Sr3Au2 (R-3): theory against experiment

Lattice constant a
- calculated, GGA-PBE: 9.721 Å
- calculated, r²SCAN: 9.661 Å
- measured: 9.604 Å (diffraction)

Volume
- calculated, r2SCAN+rVV10: 32.54 Å³/atom
- calculated, GGA-PBEsol: 31.75 Å³/atom
- calculated, GGA-PBE: 33.87 Å³/atom
- calculated, r²SCAN: 33.27 Å³/atom
- calculated, PET-OMat-S (machine-learned potential): 33.89 Å³/atom
- measured: 32.59 Å³/atom (diffraction)

Lattice constant c
- calculated, r²SCAN: 18.52 Å
- calculated, GGA-PBE: 18.62 Å
- measured: 18.36 Å (diffraction)